First-principles data

Crystal, Symmetry, Case, measured, Functional, Remark, Result
Nb2Pd, I4/mcm, "(100) surface, 6.3 Å film", -, BEEF-vdW, -, calculated band gap 0.0 eV
BiLa3O3, C2/m, -, -, DFT (PBEsol), doubtful, static dielectric constant 31
CrOsRu4V6, Immm, -, -, r2SCAN meta-GGA, -, transverse speed of sound in a polycrystal 3.390 km/s; elastic Debye temperature 478.5 K
O4PuSr, R-3m, "Ta dopant on a Pu site, 25% Ta-doped", -, DFT (PBEsol), -, lattice constant c 18.02 Å; mean distance from the doped site to its 2 nearest neighbours 1.933 Å; change in volume per atom 0.409 %
(010)-oriented C7Nb10 surface, C2/m, 15.5 Å thick layer, -, GAM, doubtful: it includes the strain energy of another functional's geometry, surface energy 2.8 J/m²
(110)-oriented O2Rh surface, Pa-3, 3.4 Å thick layer, -, DFT (PBEsol), -, work function 5.4 eV
(110)-oriented MnTiW2 surface, F-43m, 6.5 Å thick layer, -, rMS-RPBEl, -, work function 4.6 eV
(10-11)-oriented LaSn6V6 surface, P6/mmm, 12.7 Å thick layer, -, DFT (PBEsol), -, mean distance to the nearest neighbour 2.651 Å; distance between the film's outermost nuclei 11.77 Å; shortest distance between two atoms 2.372 Å
AlNi4PPd, P4/mmm, "Cu dopant on a Pd site, site fraction 1/4", -, r2SCAN meta-GGA, -, density of states within about 0.4 eV of the Fermi level 0.316 states/eV per atom
Mg4Hf4SbAs3, Amm2, -, -, r2SCAN meta-GGA, -, formation energy -0.6 eV per atom
AgInSe2, R-3m, "Sc dopant on an Ag site, 14.3% Sc-doped", -, DFT (PBEsol), -, lattice constant a 3.951 Å; lattice constant c 19.44 Å; mean distance from the doped site to its 6 nearest neighbours 2.732 Å; change in volume per atom 1.141 %
(11-20)-oriented ilmenite O3SnZn surface, -, 8.0 Å thick layer, "bulk O3SnZn (R-3): band gap 3.7 eV (powder, optical absorption)", HSE06 hybrid DFT, -, calculated smallest direct gap 3.134 eV
InPd, -, "(001)-oriented film, ~10 Å thick, outermost In replaced by Al", -, r2SCAN meta-GGA, -, density of states within about 0.2 eV of the Fermi level 0.277 states/eV per atom
(10-10)-oriented AuCa3Ge2In3 surface, P-62m, 6.3 Å thick layer, -, HSE06 hybrid DFT, -, density of states within about 0.2 eV of the Fermi level 0.589 states/eV per atom
ordered In0.4Al0.6P0.2Sb0.8, Imm2, "Ge dopant on a Sb site (site 2 of 4), site fraction 1/20", -, r2SCAN meta-GGA, -, calculated widest gap near the Fermi level 0.629 eV; calculated gap between filled and empty levels 0.000 eV
MnS2, P-3m1, "atomically thin sheet, 2-layer slab", -, rVV10+SOC, -, work function 5.9 eV
BaF6KV, P3m1, "neutral native K interstitial, calculated in a cell of 27 atoms", -, r2SCAN meta-GGA, -, largest shift of a host atom 1.818 Å
(100)-oriented BBrCl4La4 surface, C2/m, 8.6 Å thick layer, -, sX-LDA, -, calculated band gap 0.0 eV
(11-20)-oriented ordered In0.5Al0.5P0.5Sb0.5 surface, R3m, 10.5 Å thick layer, -, HSEsol+SOC, doubtful: it includes the strain energy of another functional's geometry, surface energy 0.4 J/m²
ordered Cd0.8Zn0.2S0.8Te0.2, R3m, "Au dopant on a Cd site (site 4 of 4), site fraction 1/16", -, HSEsol, doubtful, net spin moment of the cell 0.000 μB; largest spin moment on one atom 0.045 μB
CrCs2Cu2Te4, C2/m, -, -, AM05, doubtful: it includes the strain energy of another functional's geometry, formation energy -0.4 eV per atom
(010)-oriented Cl6LaRb3 surface, C2/m, 16.0 Å thick layer, -, DFT (PBEsol), -, calculated smallest direct gap 4.605 eV
Ni8P, I4/mmm, "(100) surface, 10.9 Å film", -, PET-OMat-S (machine-learned potential), -, surface energy 2.3 J/m²
O12Y4Zr3, P-1, "Hf dopant on a Zr site (site 2 of 2), site fraction 1/6", -, HSE06 hybrid DFT, doubtful: two programs disagree under PBEsol, substitution energy -0.1 eV
Pd5S2, C2/c, -, -, HSE06 hybrid DFT, doubtful: it includes the strain energy of another functional's geometry, formation energy -0.3 eV per atom
B5CMo10, Cmme, intermediate pair configuration, -, HSE06 hybrid DFT, -, density of states within about 0.4 eV of the Fermi level 0.439 states/eV per atom
BiO3Y, C2/c, "As dopant on a Bi site, site fraction 1/8", -, r²SCAN+D3(BJ), -, substitution energy -0.1 eV
ordered LaTe0.5Se0.25S0.25, P2/m, -, -, HSE06 hybrid DFT, -, density of states within about 0.4 eV of the Fermi level 0.378 states/eV per atom
Cd2MgSTe2, Immm, -, -, DFT-LDA, -, density of states within about 0.4 eV of the Fermi level 0.260 states/eV per atom
(110)-oriented Co3Fe4Ni2Pt surface, P4mm, 8.0 Å thick layer, -, HSE06 hybrid DFT, doubtful: it includes the strain energy of another functional's geometry, surface energy 2.1 J/m²
(100)-oriented Co5Fe2Si surface, Pbam, 9.6 Å thick layer, -, DFT (PBEsol), -, density of states within about 0.2 eV of the Fermi level 0.855 states/eV per atom; spin polarisation near the Fermi level -30.08 %; largest spin moment on one atom 2.937 μB
Ca3N2, P-3m1, "(10-11) surface, 8.9 Å film", -, DFT-LDA, -, electron affinity 1.8 eV